DFT results

Q: What does r2SCAN+rVV10 give for monoclinic NiP2 (C2/c)?
A: The cell volume per atom is 14.5 Å^3/atom.
As measured, NiP2 (C2/c) has a volume of 14.50 Å³/atom (diffraction).

Task: estimate the PBE0 result for orthorhombic Cu₂Cs₃I₅ (Pnma, no. 62).
Answer: cell volume per atom 45.0 Å^3/atom
Measurements on Cu2Cs3I5 (Pnma) find a volume of 42.61 Å³/atom (diffraction).

Task: estimate the revPBE result for CuFeS2 (I-42d).
Answer: cell volume per atom 18.5 Å^3/atom
Experiment gives it a volume of 18.22 Å³/atom (diffraction).

Q: What does HSEsol give for CdCl2 (R-3m)?
A: The cell volume per atom is 26.7 Å^3/atom.
In experiments on it, the volume is 24.94 Å³/atom (diffraction).

Task: estimate the revPBE+D3 result for orthorhombic Sn₃HgCs₂Se₈ (P2₁2₁2₁, no. 19).
Answer: cell volume per atom 32.7 Å^3/atom
Experimentally, it has a volume of 33.20 Å³/atom (293 K, diffraction).

Task: estimate the vdW-DF2 result for cubic SnCoTi (F4̄3m, no. 216).
Answer: cell volume per atom 18.8 Å^3/atom
As measured, it has a volume of 17.97 Å³/atom (diffraction).

Task: estimate the GGA-PBEsol result for monoclinic KAsSe₂ (Cc, no. 9).
Answer: cell volume per atom 30.7 Å^3/atom
As measured, KAsSe2 (P1) has a volume of 30.79 Å³/atom (diffraction).

Task: estimate the B3LYP result for rocksalt cesium fluoride.
Answer: cell volume per atom 29.0 Å^3/atom
In experiments on CsF (Fm-3m), the volume is 27.11 Å³/atom (diffraction).

Q: What does GGA-PBEsol give for monoclinic Li₂SO₄·H₂O (P2₁, no. 4)?
A: The cell volume per atom is 10.3 Å^3/atom.
In experiments on Li2SO4·H2O (P21), the volume is 10.33 Å³/atom (diffraction).

Q: What does DFT-LDA give for monoclinic potassium disilicate (Cc, no. 9)?
A: The cell volume per atom is 14.6 Å^3/atom.
In experiments on it, the volume is 15.15 Å³/atom (150 K, diffraction).

Task: estimate the r2SCAN+D4 result for AlB2-type ScB2 (P6/mmm).
Answer: cell volume per atom 9.9 Å^3/atom
In experiments on it, the volume is 10.08 Å³/atom (diffraction).

Task: estimate the r²SCAN result for Ba5In4Te4S7 (Imm2).
Answer: cell volume per atom 32.4 Å^3/atom
Experimentally, Ba5In4Te4S7 (Imm2) has a volume of 31.43 Å³/atom (293 K, diffraction).

Q: What does r²SCAN give for C15 Pt₂La?
A: The cell volume per atom is 20.1 Å^3/atom.
In the lab, Pt2La (Fd-3m) shows a volume of 19.58 Å³/atom (diffraction).

Task: estimate the OFR2 result for orthorhombic Au₃Ho (Pmmn, no. 59).
Answer: cell volume per atom 19.1 Å^3/atom
In experiments on Au3Ho (Pmmn), the volume is 19.13 Å³/atom (diffraction).

Q: What does HSE06+D3 give for perovskite TiYO₃ (Pnma, no. 62)?
A: The cell volume per atom is 11.2 Å^3/atom.
When it is measured, the volume is 11.47 Å³/atom (127 K, diffraction).

Q: What does MS2 give for orthorhombic antimony selenide (Pnma, no. 62)?
A: The cell volume per atom is 27.9 Å^3/atom.
Experiment gives it a volume of 27.09 Å³/atom (diffraction).

Task: estimate the AM05 result for hcp cobalt.
Answer: cell volume per atom 10.3 Å^3/atom
In the lab, it shows a volume of 11.08 Å³/atom (diffraction).

Task: estimate the r2SCAN0 result for cubic BST50 (Fm3̄m, no. 225).
Answer: cell volume per atom 12.1 Å^3/atom

Q: What does BLYP give for AlB2-type vanadium diboride (P6/mmm, no. 191)?
A: The cell volume per atom is 8.1 Å^3/atom.
In the lab, it shows a volume of 7.93 Å³/atom (295 K, diffraction).

Q: What does PBE0 give for vulcanite CuTe (Pmmn)?
A: The cell volume per atom is 24.3 Å^3/atom.
Measurements on it find a volume of 21.37 Å³/atom (diffraction).

Q: What does BEEF-vdW give for CdCl2-type cobalt chloride?
A: The cell volume per atom is 22.7 Å^3/atom.
Experiment gives it a volume of 21.09 Å³/atom (diffraction).

Q: What does r²SCAN give for zinc-blende GaN (F-43m)?
A: The cell volume per atom is 11.4 Å^3/atom.
As measured, GaN (P63mc) has a volume of 11.52 Å³/atom (diffraction).

Q: What does PBE0 give for CsCl-type PtSc?
A: The cell volume per atom is 17.8 Å^3/atom.
Experiment gives PtSc (Pm-3m) a volume of 17.45 Å³/atom (diffraction).

Task: estimate the r2SCAN+D4 result for hexagonal rhenium diboride (P6₃/mmc, no. 194).
Answer: cell volume per atom 9.0 Å^3/atom
As measured, it has a volume of 9.08 Å³/atom (diffraction).

Task: estimate the BLYP result for orthorhombic silver chromate (Pnma, no. 62) (remark: it relaxed far from the starting structure).
Answer: cell volume per atom 15.7 Å^3/atom
When Ag2CrO4 (Pnma) is measured, the volume is 13.99 Å³/atom (diffraction).

Task: estimate the BLYP result for magnesium aluminate spinel (Fd3̄m, no. 227).
Answer: cell volume per atom 9.9 Å^3/atom
Experimentally, MgAl2O4 (Fd-3m) has a volume of 9.42 Å³/atom (diffraction).

Q: What does revTPSS give for C49 zirconium disilicide?
A: The cell volume per atom is 16.4 Å^3/atom.
Experiment gives it a volume of 16.71 Å³/atom (diffraction).

Q: What does r2SCAN+D4 give for orthorhombic FeBaF₄ (Cmc2₁, no. 36)?
A: The cell volume per atom is 15.0 Å^3/atom.
When it is measured, the volume is 15.33 Å³/atom (diffraction).

Q: What does optB86b-vdW give for hcp yttrium (P6₃/mmc, no. 194)?
A: The cell volume per atom is 31.8 Å^3/atom.
In the lab, it shows a volume of 33.79 Å³/atom (diffraction).

Task: estimate the SCAN result for tetragonal V₅Ge₃ (I4/mcm, no. 140).
Answer: cell volume per atom 13.6 Å^3/atom
In the lab, V5Ge3 (P63/mcm) shows a volume of 14.23 Å³/atom (diffraction).

Task: estimate the HSEsol result for tetragonal spinel LiZnNbO4 (P4322).
Answer: cell volume per atom 10.8 Å^3/atom
As measured, LiZnNbO4 (P4322) has a volume of 11.09 Å³/atom (diffraction).

Q: What does r²SCAN give for tetragonal PbTl₄Te₃ (I4/mcm, no. 140)?
A: The cell volume per atom is 33.4 Å^3/atom.
When it is measured, the volume is 31.96 Å³/atom (diffraction).